DFT results

compound & symmetry & case & method & theoretical energy band gap [eV] & expt. \\
\hline
sylvite (KCl) & - & (001) surface plane, 9.4 Å slab & LDA & 5.0 & bulk KCl (NaCl type, Fm-3m): band gap 8.5 eV \\
cubic Cu8O2SeS & F-43m, no. 216 & - & PBEsol & 1.2 & - \\
MnSb & - & (10-10) film, about 10 Å thick, with P for the outermost Sb & r²SCAN & 0.0 & - \\
PbSnSTe & R3m & - & HSE06@PBE & 0.5 & - \\
InGaSSe & - & 2D form & PBE & 2.0 & - \\
monoclinic ZrScAg3Hg3 & Pm, no. 6 & - & PBEsol & 0.0 & - \\
zinc-blende GaP & F-43m & - & HSE06 & 2.3 & band gap 2.26 eV (300 K) \\
trigonal BiI3 & P-31m, no. 162 & - & LDA (VWN) & 2.0 & BiI3 (hexagonal, R-3): band gap 1.73 eV (298 K) \\
B2 YIr(110) & Pm-3m, no. 221 & 19.1 Å slab & PBEsol & 0.0 & - \\
orthorhombic AgNO2 & Imm2, no. 44 & 2D form, thickness 1 layer & r²SCAN+D3(BJ) & 1.3 & - \\
beta-Si3N4 & P63/m, no. 176 & - & HSE06 & 5.7 & Si3N4 (amorphous): band gap 5.0 eV (approximate value) \\
Nb2VCN2 & I4/mmm & (001) surface, 13.4 Å film & PW91 & 0.0 & - \\